Calculated properties

1. AlPO4 (I-4): LDA cell volume per atom 13.4 Å³/atom [lab value: AlPO4 (P3121): volume 12.86 Å³/atom (diffraction)]
2. D022 vanadium trialuminide: PET-OMAD-S (machine-learned potential) cell volume per atom 14.4 Å³/atom
3. Li$_8$S$_3$O (Pm$\bar{3}$m): PET-MAD-S 1.6 (machine-learned potential) cell volume per atom 13.3 Å³/atom
4. gamma-TiAl (P4/mmm), -1.5% biaxial strain in the (001) plane: GGA-PBEsol cell volume per atom 15.5 Å³/atom
5. lithium arsenide (P6$_3$/mmc), +3% uniaxial strain along [0001]: PBEsol+D3(BJ) cell volume per atom 15.0 Å³/atom [lab value: unstrained Li3As (P63/mmc): volume 16.27 Å³/atom (diffraction)]
6. ScGaN$_2$ (P3m1), -1.5% biaxial strain in the (0001) plane: RPBE cell volume per atom 13.4 Å³/atom
7. rock-salt yttrium monosulfide (Fm$\bar{3}$m), -1% uniaxial strain along [110]: PET-OMat-S (machine-learned potential) cell volume per atom 21.1 Å³/atom [lab value: unstrained YS (Fm-3m): volume 20.65 Å³/atom (diffraction)]
8. hexagonal tungsten carbide (P$\bar{6}$m2), at 5 GPa: GGA-PBEsol cell volume per atom 10.2 Å³/atom [lab value: WC (P-6m2) at ambient pressure: volume 10.38 Å³/atom (diffraction)]
9. SnGe (F-43m), +3% biaxial strain in the (001) plane: GGA-PBEsol cell volume per atom 29.4 Å³/atom
10. Rb$_4$Br$_3$F (Pm$\bar{3}$m): GGA-PBEsol cell volume per atom 37.0 Å³/atom
11. TiPdSi (F$\bar{4}$3m): GGA-PBEsol cell volume per atom 16.3 Å³/atom
12. zinc-blende SiGe, -2.4% biaxial strain in the (001) plane: LDA cell volume per atom 20.5 Å³/atom
13. YAlN$_2$ (P3m1): GGA-PBEsol cell volume per atom 14.1 Å³/atom
14. W3Cu (Pm-3m): PET-OMat-S (machine-learned potential) cell volume per atom 15.1 Å³/atom
15. zinc-blende aluminum phosphide (F$\bar{4}$3m), at 1.5 GPa: PET-MAD-S 1.6 (machine-learned potential) cell volume per atom 20.2 Å³/atom
16. LaPb$_3$ (Pm$\bar{3}$m): GGA-PBE cell volume per atom 30.7 Å³/atom [lab value: volume 30.16 Å³/atom (diffraction)]
17. zinc-blende mercury selenide (F$\bar{4}$3m), at 4 GPa: PBE+D4 cell volume per atom 27.8 Å³/atom [lab value: HgSe (F-43m) at ambient pressure: volume 28.07 Å³/atom (diffraction)]
18. Al3NP2 (P3m1), -0.8% biaxial strain in the (11-20) plane: PBEsol+D3(BJ) cell volume per atom 16.5 Å³/atom
19. LaAl (Cmcm): GGA-PBEsol cell volume per atom 28.2 Å³/atom
20. cubic potassium calcium fluoride: r²SCAN cell volume per atom 17.3 Å³/atom
21. tetragonal platinum(II) sulfide, at 4 GPa: PW91 cell volume per atom 18.6 Å³/atom [lab value: PtS (P42/mmc) at ambient pressure: volume 18.36 Å³/atom (diffraction)]
22. mercuric fluoride (Fm$\bar{3}$m), at 1.5 GPa: GGA-PBE cell volume per atom 14.7 Å³/atom [lab value: HgF2 (Fm-3m) at ambient pressure: volume 14.17 Å³/atom (diffraction)]
23. L12 TaCo$_3$ (Pm$\bar{3}$m): LDA cell volume per atom 11.3 Å³/atom [lab value: volume 12.36 Å³/atom (diffraction)]
24. zinc-blende InP (F-43m), at 8 GPa: SCAN cell volume per atom 23.2 Å³/atom [lab value: InP (F-43m) at ambient pressure: volume 25.41 Å³/atom (diffraction)]
25. RhPtAl2 (P4/mmm): r²SCAN cell volume per atom 13.8 Å³/atom
26. iridium diselenide (P4$_2$/mnm): GGA-PBEsol cell volume per atom 20.5 Å³/atom [lab value: IrSe2 (Pnma): volume 19.35 Å³/atom (diffraction)]
27. sphalerite-type cadmium telluride, at 2 GPa: r2SCAN+rVV10 cell volume per atom 33.3 Å³/atom [lab value: CdTe (F-43m) at ambient pressure: volume 34.01 Å³/atom (diffraction)]
28. rock-salt scandium monoselenide (Fm$\bar{3}$m): PET-OMAD-S (machine-learned potential) cell volume per atom 19.6 Å³/atom [lab value: volume 20.09 Å³/atom (diffraction)]
29. rock-salt lithium chloride (Fm$\bar{3}$m), +3% biaxial strain in the (110) plane: LDA cell volume per atom 16.1 Å³/atom [lab value: unstrained LiCl (Fm-3m): volume 17.00 Å³/atom (diffraction)]
30. diamond cubic tin: GGA-PBEsol cell volume per atom 35.0 Å³/atom [lab value: volume 34.19 Å³/atom (diffraction)]
31. half-Heusler magnesium silver antimonide: PET-OMAD-S (machine-learned potential) cell volume per atom 22.6 Å³/atom [lab value: MgAgSb (I-4c2): volume 22.27 Å³/atom (diffraction)]
32. tetragonal lead titanate (P4mm): GGA-PBEsol cell volume per atom 12.7 Å³/atom [lab value: volume 12.66 Å³/atom (90 K, diffraction)]